First-principles data

vdW-DF2 gives tetragonal Ta5Nb3Mn4In4 (I4mm, tetragonal) (pressurized to 7.5 GPa) a V/N of 17 Å³/atom.
GGA-PBEsol gives Mn4Co8Ge3Si (R-3m) a V/N of 11 Å³/atom.
GGA-PBEsol gives FePt6Ni (P4/mmm) a V/N of 14 Å³/atom.
rVV10 predicts that C24H12B2N4S4 (P-1) (at 2 GPa) has a V/N of 11 Å³/atom. As measured, C24H12B2N4S4 (P-1) at ambient pressure has a volume of 12.53 Å³/atom (173 K, diffraction).
HSE gives B4P3Bi (I-42m) a V/N of 13 Å³/atom.
PET-MAD-S 1.6+D3(BJ) (machine-learned potential) gives orthorhombic Cd2Mg3S3Se2 (Imm2, orthorhombic) ((010)-plane biaxial strain: -1.6%) a V/N of 24 Å³/atom.
GGA-PBEsol gives Hg5S3SeTe (R3m) a V/N of 22 Å³/atom.
PET-MAD-S 1.6 (machine-learned potential) gives trigonal ZrTaGaC (P-3m1, trigonal) a V/N of 16 Å³/atom.
BLYP gives TaZnAl2 (I4/mmm) a V/N of 17 Å³/atom.
SevenNet-0 (machine-learned potential) predicts that monoclinic PtAuO2 (P2/m, monoclinic) has a V/N of 15 Å³/atom.
PET-OMat-S+D3(BJ) (machine-learned potential) predicts that orthorhombic C2N2S (Pbca, orthorhombic) ((100)-plane biaxial strain: +3%) has a V/N of 18 Å³/atom. When unstrained C2N2S (Pbca) is measured, the volume is 18.88 Å³/atom (diffraction).
MACE-MPA-0+D3(BJ) (machine-learned potential) predicts that trigonal SrBi2O6 (P-31m, trigonal) (uniaxially strained by +1% along [11-20]) has a V/N of 16 Å³/atom. Experiment gives unstrained SrBi2O6 (P-31m) a volume of 15.77 Å³/atom (diffraction).